Calculated properties

According to LDA, CuCr2Se4 (space group Fd-3m) has a D(E) averaged from about 0.4 eV below to about 0.4 eV above EF of 0.400 states/eV per atom, a spin polarisation of the electronic states near the Fermi level of 61.95 % and a largest atomic spin magnetic moment of 2.653 Bohr magnetons. Measurements on it find an ordered moment of 2.81 μB (for Cr, neutron diffraction).
According to HSE06, the (100) surface of Ti5Si (space group Cmmm) (7.8 Å film) has a calculated energy band gap of 0.0 eV.
According to r2SCAN+rVV10, a neutral interstitial H atom in monoclinic BeCs₂O₂ (space group C2/m) (30-atom cell, μi = μi(pure element)) (remark: doubtful: it includes the strain energy of another functional's geometry) has an energy of formation of 1.4 eV.
At the r2SCAN level, the (101) surface plane of tetragonal GaZr₄Si (space group P4/mcc) (8.3 Å slab) shows a vacuum work function of 3.5 eV.
At the HSE06 level, monoclinic PtTiS₃O (space group Cm) (remark: doubtful: it includes the strain energy of another functional's geometry) shows a formation energy referenced to the I41md phases of TiPtO₄ and TiPtS₄ of 61.33 meV per atom.
At the HSE06 level, chalcopyrite CdSiAs₂ (space group I4̄2d) shows a calculated width of the largest electronic gap close to EF of 1.508 eV and a calculated energy separation between the highest filled and lowest empty states of 1.508 eV. Experiment gives it a band gap of 1.55 eV.
According to PET-MAD-S 1.6 (machine-learned potential), a neutral Ge vacancy (site 1 of 5) in monoclinic Sn₂Ge₅Se₂Te₅ (space group Cm) (42-atom cell, μi = μi(pure element)) has an energy of formation of -0.2 eV.
At the r2SCAN+rVV10 level, substitutional Te on the Si site in CdSiP₂ chalcopyrite (sublattice concentration 1/10) shows a ΔE_sub of 3.4 eV.
According to r2SCAN, Hf2ZrN4 (space group Cmcm) (remark: doubtful: the gap is so narrow that the bands may be inverted) has a CBM effective mass of 0.36 m₀.
At the r2SCAN level, a neutral Co vacancy in rhombohedral Ni₂Pt₂Co (space group R3m) (supercell of 35 atoms) shows a mean radial shift ⟨Δr⟩ of the defect's first neighbours (negative if inward) of 0.000 Å and a maximum atomic displacement in the host lattice of 0.089 Å.
According to PBEsol, the (110) surface plane of tetragonal Ag₈Sc (space group I4/mmm) (6.1 Å slab) has a vacuum work function of 4.4 eV.
At the r2SCAN level, a (100) film of Au2Ag12In5 (about 13 Å thick (on the ordered crystal's own axes), with Pd for the outermost In) shows a D(E) averaged from about 0.2 eV below to about 0.2 eV above EF of 0.278 states/eV per atom.
According to SG4, substitutional Ga on the Pt site (site 2 of 3) in tetragonal ZnPt₅ (space group P4/mmm) (sublattice concentration 1/20) has a D(E) averaged from about 0.4 eV below to about 0.4 eV above EF of 0.959 states/eV per atom.
At the r2SCAN level, the (100) surface plane of tetragonal CuUAs₂ (space group P4/nmm) (7.8 Å slab) shows a magnetization M of 0.5 μB/atom.
According to MN12-SX, a neutral Ga-on-Sc antisite defect in rhombohedral GaIn₂Sc₂N₅ (space group R3̄m) (supercell of 30 atoms) has a calculated width of the largest electronic gap close to EF of 2.321 eV and a calculated energy separation between the highest filled and lowest empty states of 2.321 eV.
At the rVV10 level, a 2D sheet of orthorhombic ZnSn₃O₄ (space group Amm2) (1-layer slab) shows a hole effective mass (harmonic mean over directions) of 4.421 m₀.